First-principles data

Formula & Space group & System & Functional & Remark & Electron affinity (EA) [eV] & measured \\
\hline
LiScTe$_{4}$ & P2$_{1}$/c & (001) face, t$_{film}$ = 7.0 Å & PBEsol & - & 4.3 & - \\
Si$_{5}$Sn & Imm2 & (010) face, 5.9 Å thick hydrogen-passivated film & PBEsol & - & 3.3 & - \\
Ge$_{2}$Si$_{3}$Sn & P3m1 & (11$\bar{2}$0) face, 4.1 Å thick hydrogen-passivated film & RPBE & - & 2.8 & - \\
Al$_{3}$GaN$_{3}$P & P3m1 & (11$\bar{2}$0) face, t$_{film}$ = 8.3 Å & PBE & - & 3.9 & - \\
anti-CdCl2-type dicesium oxide & R$\bar{3}$m & (11$\bar{2}$0) face, t$_{film}$ = 6.2 Å & PBEsol & - & 1.6 & Cs2O (R-3m): electron affinity 0.6 eV \\
SiO2 & Cc & (010) surface, 4.4 Å film & PBE+D3(BJ) & - & 3.0 & SiO2 (phase not stated): electron affinity 0.9 eV \\
ordered Al$_{0.75}$In$_{0.25}$P$_{0.5}$Sb$_{0.5}$ & Cm & (010) face, t$_{film}$ = 10.6 Å & PBE+D3 & - & 4.3 & - \\
YBi2SbS6 & Cm & sheet, 2 layers & optB86b-vdW & doubtful & 5.0 & - \\
ordered Hf$_{0.5}$Ti$_{0.5}$O$_{2}$ & P2$_{1}$ & (001) face, t$_{film}$ = 15.2 Å & PBE & - & 1.2 & - \\
rock-salt lithium iodide & - & (110) face, t$_{film}$ = 10.6 Å & r²SCAN & - & 1.8 & LiI (Fm-3m): electron affinity 1.4 eV \\
ordered GaTe$_{0.5}$Se$_{0.5}$ & P$\bar{3}$m1 & ultrathin sheet, 3 layers thick & vdW-DF-cx & doubtful & 4.4 & - \\
β-NaFeO2-type zinc germanium dinitride & - & (100) face, t$_{film}$ = 5.4 Å & PBE & - & 3.7 & - \\
ScCu2AlO4 & P-3m1 & (11-20) surface, 4.5 Å film & AM05 & - & 2.6 & - \\
AsIn$_{3}$P$_{2}$ & P3m1 & (11$\bar{2}$0) face, t$_{film}$ = 6.4 Å & PBE & - & 4.5 & - \\
SnGeSTe & R3m & (11-20) surface, 6.2 Å film & HSE06 & - & 4.0 & - \\
AgHF2 & R-3m & (11-20) surface, 5.5 Å film & PBEsol & - & 3.9 & - \\
ordered AlP$_{0.6}$Sb$_{0.4}$ & R3m & (11$\bar{2}$0) face, t$_{film}$ = 4.1 Å & PBE & - & 3.7 & - \\
BiSb$_{3}$Se$_{3}$Te$_{3}$ & - & neutral Se vacancy (next to 1 Bi and 5 Sb) in a sheet, 20-atom simulation cell & PBEsol & doubtful & 4.1 & - \\
ordered NbAs$_{0.5}$P$_{0.5}$ & Imm2 & (010) face, t$_{film}$ = 3.4 Å & PBEsol & - & 4.9 & - \\
GST-124 & R3m & ultrathin sheet, layer count 1 & r2SCAN+rVV10 & doubtful & 4.7 & - \\
MgZnO2 & Pmn21 & (100) surface, 9.9 Å film & PBE & - & 3.7 & - \\
arsenous iodide & P$\bar{3}$1m & ultrathin sheet, 4 layers thick & HSE06+D3(BJ) & - & 3.9 & - \\
ordered SnSe$_{1.5}$S$_{0.5}$ & - & ultrathin sheet & PBEsol & - & 5.5 & - \\
zinc monoxide & - & (10$\bar{1}$0) face, t$_{film}$ = 14.2 Å & PBE & - & 5.0 & electron affinity 4.6 eV ((10-10) face) \\
Zn4SSe3 & R3m & (11-20) surface, 5.9 Å film & r²SCAN & - & 3.5 & - \\
germanium & - & (111) face, 13.3 Å thick hydrogen-passivated film & PBE & - & 4.2 & - \\
calcium zirconium trioxide & P3m1 & (11$\bar{2}$0) face, t$_{film}$ = 5.3 Å & PBE & - & 1.2 & - \\
Ge2S3Se & - & Te substituting for S (site 2 of 3) in a sheet, 1 in 18 & LDA & doubtful & 5.9 & - \\
HfPtS$_{2}$Se$_{2}$ & Imm2 & (110) face, t$_{film}$ = 5.3 Å & PBE & - & 5.3 & - \\
SiGeC2 & P-4m2 & (100) surface, 4.7 Å film, hydrogen-capped & HSE06@PBE & - & 1.8 & - \\
Al4GeO8 & C2/m & (001) surface, 7.6 Å film & PBEsol & - & 4.8 & - \\
ordered W$_{0.5}$Mo$_{0.5}$S$_{1.5}$Se$_{0.5}$ & Pm & ultrathin sheet, 2 layers thick & LDA & doubtful & 4.6 & - \\